[r2SCAN+D3] CsCl-type caesium iodide (Pm-3m) (remark: of the electrons alone, at long wavelengths): real part of the refractive index = 1.78, birefringence = 0.000; vs experiment: refractive index = 1.7876 (at 589.3 nm)
[r2SCAN0] CaWO4 (I41/a) (remark: of the electrons alone, at long wavelengths): real part of the refractive index = 1.83, birefringence = 0.00772; vs experiment: refractive index = 1.918 (scheelite, at 589 nm), size of the birefringence = 0.016 (scheelite, single crystal, at 589 nm)
[r²SCAN] BaTe4O9 (C2/c), geometry from r2SCAN plus rVV10 nonlocal correlation (remark: of the electrons alone, at long wavelengths): real part of the refractive index = 2.05, birefringence = 0.176
[r2SCAN+rVV10 with independent particles and r2SCAN+rVV10's gap] γ-cuprous iodide (F-43m), geometry from r2SCAN plus rVV10 nonlocal correlation (remark: at long wavelengths): real part of the refractive index = 2.47, birefringence = 0.000; vs experiment: refractive index = 2.346 (marshite, at 589 nm, natural crystal)